DFT results

When CsRbOsO4 (space group I-4, no. 82) is calculated with r²SCAN, the computed smallest direct gap is 1.892 eV.

When ZnO (wurtzite, P63mc) is measured, the band gap is 3.37 eV. When rock-salt zinc(II) oxide (space group Fm-3m, no. 225) is calculated with GW (G0W0@LDA), the computed smallest direct gap is 3.789 eV.

We ran SOGGA11-X on ZrOSe (space group P4/nmm, no. 129) and found that its computed smallest direct gap is 3.058 eV.

When Pb3Sn2Se5 (space group R-3m) is calculated with r²SCAN, the computed smallest direct gap is 0.174 eV.

We ran HSE on BeZnSe2 (space group R3m, no. 160) (+3% uniaxial strain along [0001]) and found that its computed smallest direct gap is 3.128 eV.

When Au2InAlS2Se2 (space group P1) is calculated with HISS, the computed smallest direct gap is 3.154 eV, the shear modulus (Hill average) is 15.08 GPa, the Young's modulus (Hill average) is 38.03 GPa, the Poisson's ratio (Hill average) is 0.261, the longitudinal speed of sound in a polycrystal is 2.691 km/s and the transverse speed of sound in a polycrystal is 1.530 km/s.

When CdHg3Te4 (space group R3m, no. 160) is calculated with HSE, the computed smallest direct gap is 0.185 eV.

When Fr2CuAgO4 (space group Amm2, no. 38) (+3% uniaxial strain along [100], other dimensions held) is calculated with HSE, the computed smallest direct gap is 3.019 eV, the energy relative to the unstrained cell is 9.763 meV/atom and the uniaxial stress, positive in tension is 4.174 GPa.

Experiment gives unstrained SnO2 (P42/mnm) a band gap of 3.6 eV (bulk). When SnO2 (stannic oxide) (space group Pbca, no. 61) (+1.5% biaxial strain in the (001) plane) is calculated with r2SCAN+rVV10, the computed smallest direct gap is 1.380 eV.

We ran HSEsol on In2AlN3 (space group P-3m1, no. 164) and found that its computed smallest direct gap is 2.244 eV.

When Zn5Hg3S8 (space group P3m1) is calculated with RS-DDH, the computed smallest direct gap is 1.412 eV.

When Na4Au2PSb (space group Amm2, no. 38) is calculated with HSE12s, the computed smallest direct gap is 0.742 eV and the hole mass (harmonic mean over directions) is 0.412 m_e.

When FrKF2 (space group R-3m, no. 166) (-2.4% biaxial strain in the (0001) plane) is calculated with GGA-PBEsol, the computed smallest direct gap is 5.262 eV.

We ran BEEF-vdW on InAlCl6 (space group C2, no. 5) (+1% biaxial strain in the (001) plane) and found that its computed smallest direct gap is 3.607 eV.

We ran optB88-vdW on GeSc2S4 (space group R3m, no. 160) and found that its computed smallest direct gap is 0.911 eV.

We ran evGW0@PBEsol on Sc2AlN3 (space group P-3m1, no. 164) (-1.5% biaxial strain in the (0001) plane) and found that its computed smallest direct gap is 2.993 eV.

We ran DD-r2SCANH+SOC on Bi2Sb4O8Se (space group P-1, no. 2) (on the lattice of Bi2Sb4O8S) and found that its computed smallest direct gap is 3.007 eV.

We ran evGW0@r2SCAN on InAl3P4 (space group P-4m2, no. 115) and found that its computed smallest direct gap is 2.427 eV.

We ran HSE on LaAgO2 (space group P63/mmc, no. 194) and found that its computed smallest direct gap is 4.316 eV.

We ran HSE on KGeSb (space group P63mc) and found that its computed smallest direct gap is 0.788 eV and its hole mass (harmonic mean over directions) is 0.292 m_e.

When MgCdZn2O4 (space group Pmm2, no. 25) is calculated with B1WC, the computed smallest direct gap is 1.998 eV.

We ran HISS on AgBC4N4 (silver tetracyanoborate) (space group P-43m, no. 215) (-1% uniaxial strain along [001]) and found that its computed smallest direct gap is 6.806 eV.

We ran CAM-B3LYP on Rb4AuI3 (space group Cmmm, no. 65) (at 6 GPa) and found that its computed smallest direct gap is 6.686 eV.

When W4Se5Te3 (space group P3m1, no. 156) (+1% uniaxial strain along [1-100]) is calculated with rVV10, the computed smallest direct gap is 0.465 eV.

We ran B3LYP on Rb2CdCl4 (rubidium tetrachlorocadmate) (space group I4/mmm, no. 139) and found that its computed smallest direct gap is 5.227 eV.

As measured, unstrained Ag3PS4 (Pmn21) has a band gap of 2.43 eV (powder, diffuse reflectance). We ran HSE on Ag3PS4 (silver tetrathiophosphate) (space group Pmn21, no. 31) (-0.5% biaxial strain in the (100) plane) and found that its computed smallest direct gap is 2.336 eV.

When SnPbSi2O8 (space group C2/m, no. 12) is calculated with v2-sregTM, the computed smallest direct gap is 1.309 eV.

When KAuC2 (space group P42/mmc, no. 131) (+1.2% biaxial strain in the (001) plane) is calculated with GGA-PBEsol, the computed smallest direct gap is 1.954 eV.

When RbLi2Sb (space group Amm2, no. 38) is calculated with LMBJ, the computed smallest direct gap is 1.799 eV.

When In2GaAuO6 (space group P-1, no. 2) is calculated with r2SCAN0+SOC, the computed smallest direct gap is 4.753 eV.

When SrGeN2O8 (space group C2/m, no. 12) is calculated with CAM-B3LYP, the computed smallest direct gap is 8.472 eV.

We ran GGA-PBEsol on CsNa2BiF6 (space group R3, no. 146) and found that its computed smallest direct gap is 4.961 eV.